Simulation summary

CaLaNiTaO$_{6}$ in Pc, no. 7 was studied in r²SCAN+U, where its largest atomic moment equals 1.71 μB, its magnetisation equals 0.00 T and its lead of parallel spins over the best other order equals -7 meV per magnetic atom.
Pd$_{3}$Hg (0001) in P6$_{3}$/mmc, no. 194 (sites: 1) was studied in RPA, on RPBE's structures, where its adsorption energy of O in the RPA equals 1.36 eV, its adsorption energy of OH in the RPA equals 0.56 eV and its adsorption energy of O less that of OH in the RPA equals 0.80 eV.
V$_{3}$WRe$_{5}$Al (001) in I4/mmm, no. 139 was studied in DFT (LDA), where its surface energy equals 3.61 J/m².
BeS in R3m, no. 160 was studied in DFT-r2SCAN, where its density equals 2.36 g/cm³, its energy above competing phases equals 6 meV/atom and its cohesive energy equals 4.59 eV/atom. Measurements on BeS (cubic, F-43m) find a density of 2.36 g/cm³ (298 K). Measurements on BeS (zincblende, F-43m) find a cohesive energy of 200.8 kcal/mol.
Within r²SCANh, Lu$_{12}$AuTa$_{3}$O$_{26}$(O$_{2}$) in P2, no. 3 is found to have a theoretical band gap with spin-orbit coupling of 2.03 eV, a density of 9.63 g/cm³ and an energy above competing phases of 104 meV/atom.
Within DFT-PBEsol, W$_{3}$Os$_{2}$SiC (211) in Fd$\bar{3}$m, no. 227 is found to have a surface energy of 2.93 J/m².
rock-salt ScSb in Fm-3m was studied in r²SCAN+rVV10, where its volume equals 25.1 Å³ per atom. In experiments on it, the volume is 25.05 Å³/atom (diffraction).
Within a learned potential (on structures that it relaxed and DFT didn't), Na2Li2ZnTeO6 in Fddd (ion: O, by: vacancy, directions: 1) is found to have a migration barrier for O by vacancies along the easiest path, by a learned potential of 2.59 eV.